Computed values

Crystal, Space group, Case, measured, Theory, Remark, Result
Ge7S3Se4, Cm, "neutral Se-on-S antisite (site 1 of 3), 42-atom cell", -, HSE06 hybrid DFT, -, theoretical width of the largest electronic gap close to E_F 0.409 eV; theoretical ε(lowest unoccupied) − ε(highest occupied) 0.409 eV
monoclinic InZnRbAs2, "C2/m, #12", "Ga substituting for Zn (GaZn), 1 out of 6", -, HSE06 hybrid DFT, -, theoretical width of the largest electronic gap close to E_F 0.760 eV; theoretical ε(lowest unoccupied) − ε(highest occupied) 0.000 eV
zinc-blende gallium nitride, -, "B substituting for Ga (BGa), 1 out of 16", "undoped GaN (zincblende, F-43m): band gap = 3.3 eV (low temperature)", r²SCAN+rVV10, -, theoretical width of the largest electronic gap close to E_F 2.343 eV; theoretical ε(lowest unoccupied) − ε(highest occupied) 2.343 eV
triclinic Ga2BaSiSe6, "P1, #1", "neutral missing Ga atom (VGa) (site 2 of 2), 30 atoms per supercell", "undoped Ga2BaSiSe6 (alloy, R3): band gap = 2.88 eV", MS-PBEl, -, theoretical width of the largest electronic gap close to E_F 1.191 eV; theoretical ε(lowest unoccupied) − ε(highest occupied) 0.459 eV
tetragonal ordered In0.25Al0.75P, "P-4m2, #115", "Ga substituting for Al (GaAl) (site 1 of 2), 1 out of 12", -, DFT-LDA, -, theoretical width of the largest electronic gap close to E_F 1.463 eV; theoretical ε(lowest unoccupied) − ε(highest occupied) 1.463 eV
orthorhombic copper metasilicate, "Pmma, #51", "P substituting for O (PO) (2-fold site), 1 out of 18", "undoped CuSiO3 (dehydrated dioptase, R-3): band gap = 3.52 eV (powder, 300 K, UV-VIS reflectance)", DD-RSH-CAM, not the ground state; doubtful, theoretical width of the largest electronic gap close to E_F 2.866 eV
pyrochlore mercury pyroantimonate, -, "neutral missing Sb atom (VSb), 44 atoms per supercell", -, r2SCAN meta-GGA, "doubtful: a missing or small moment may come from starting with too little spin, or none", theoretical width of the largest electronic gap close to E_F 0.323 eV; theoretical ε(lowest unoccupied) − ε(highest occupied) 0.000 eV
trigonal CaCsSbCl6, "P312, #149", "neutral missing Cl atom (VCl), 27 atoms per supercell", -, r2SCAN meta-GGA, -, theoretical width of the largest electronic gap close to E_F 1.436 eV; theoretical ε(lowest unoccupied) − ε(highest occupied) 1.436 eV
orthorhombic calcium zirconate, -, "Mo substituting for Ca (MoCa), 1 out of 8", -, DFT (PBEsol), -, theoretical width of the largest electronic gap close to E_F 2.221 eV; theoretical ε(lowest unoccupied) − ε(highest occupied) 0.735 eV
monoclinic lanthanum phosphate, -, "N substituting for O (NO) (site 2 of 4), 1 out of 16", undoped LaPO4 (P21/c): optical gap = 8.0 eV (host exciton creation energy near 10 K), PBEsol+D3, -, theoretical width of the largest electronic gap close to E_F 3.229 eV; theoretical ε(lowest unoccupied) − ε(highest occupied) 0.653 eV
rhombohedral BaTiO3, R3m, "Pd substituting for Ti, 1 in 9", BaTiO3 (P4mm): band gap = 3.3 eV (n-type), HISS, -, theoretical width of the largest electronic gap close to E_F 4.041 eV; theoretical ε(lowest unoccupied) − ε(highest occupied) 4.041 eV
tetragonal InAuBa2O4, "P4/mmm, #123", "Al substituting for In (AlIn), 1 out of 4", -, HSE06 hybrid DFT, -, theoretical width of the largest electronic gap close to E_F 3.080 eV; theoretical ε(lowest unoccupied) − ε(highest occupied) 3.080 eV
tetragonal GeS2, I-42d, "neutral Xe interstitial, 30-atom cell", undoped GeS2 (phase not stated): band gap = 3.4 eV, HSE06 hybrid DFT, -, theoretical width of the largest electronic gap close to E_F 3.148 eV; theoretical ε(lowest unoccupied) − ε(highest occupied) 3.148 eV
hexagonal lithium potassium sulfate, -, "neutral missing Li atom (VLi), 42 atoms per supercell", -, DFT-LDA, -, theoretical width of the largest electronic gap close to E_F 5.289 eV; theoretical ε(lowest unoccupied) − ε(highest occupied) 0.000 eV
trigonal ZnCd2SSe2, "P3m1, #156", "neutral Cd antisite on the Zn site (CdZn) (next to 1 S and 3 Se), 36 atoms per supercell", -, DFT (PBEsol), -, theoretical width of the largest electronic gap close to E_F 0.568 eV; theoretical ε(lowest unoccupied) − ε(highest occupied) 0.568 eV
trigonal CoLiRb2Cl6, "P-3m1, #164", "neutral O interstitial defect (O_{i}), 30 atoms per supercell", -, HLE16, -, theoretical width of the largest electronic gap close to E_F 0.925 eV; theoretical ε(lowest unoccupied) − ε(highest occupied) 0.925 eV
Ga7AlSb8, R3m, -, -, HSE06 hybrid DFT, -, theoretical width of the largest electronic gap close to E_F 0.845 eV; theoretical ε(lowest unoccupied) − ε(highest occupied) 0.845 eV
rutile titanium dioxide, "P42/mnm, #136", "Cr substituting for Ti (CrTi), 1 out of 8", "undoped TiO2 (rutile, P42/mnm): band gap = 3.0 eV (bulk)", r²SCAN50, -, theoretical width of the largest electronic gap close to E_F 5.504 eV; theoretical ε(lowest unoccupied) − ε(highest occupied) 5.504 eV; total spin moment per cell 2 Bohr magnetons; largest on-site spin moment 1.735 Bohr magnetons
tetragonal SnBe2SiP4, "I-4, #82", "Ga substituting for Be (GaBe) (site 1 of 2), 1 out of 10", -, DFT (PBEsol), -, theoretical width of the largest electronic gap close to E_F 0.710 eV; theoretical ε(lowest unoccupied) − ε(highest occupied) 0.000 eV
MgZn3O4, Cmmm, -, "MgZn3O4 (alloy, P63mc): band gap = 3.83 eV (film, optical absorption)", DD-RSH-CAM, -, theoretical width of the largest electronic gap close to E_F 4.404 eV; theoretical ε(lowest unoccupied) − ε(highest occupied) 4.404 eV
NaAgF6, R-3, -, -, B3LYP, -, theoretical width of the largest electronic gap close to E_F 3.763 eV; theoretical ε(lowest unoccupied) − ε(highest occupied) 3.763 eV
monoclinic AlGa2B5N8, "Pm, #6", "neutral missing B atom (VB) (site 2 of 5), 32 atoms per supercell", -, r²SCAN+D3(BJ)-ATM, -, theoretical width of the largest electronic gap close to E_F 2.846 eV; theoretical ε(lowest unoccupied) − ε(highest occupied) 0.225 eV
monoclinic AlIn2P2As, "Cm, #8", "neutral missing Al atom (VAl) (next to 1 As and 3 P), 36 atoms per supercell", -, HSE06 hybrid DFT, -, theoretical width of the largest electronic gap close to E_F 0.442 eV; theoretical ε(lowest unoccupied) − ε(highest occupied) 0.291 eV; total spin moment per cell 0.999 Bohr magnetons; largest on-site spin moment 0.208 Bohr magnetons
hexagonal Mo6CaTe6, "P-6, #174", "neutral Ca antisite on the Mo site (CaMo) (site 1 of 2), 26 atoms per supercell", -, MS1, -, theoretical width of the largest electronic gap close to E_F 0.484 eV; theoretical ε(lowest unoccupied) − ε(highest occupied) 0.484 eV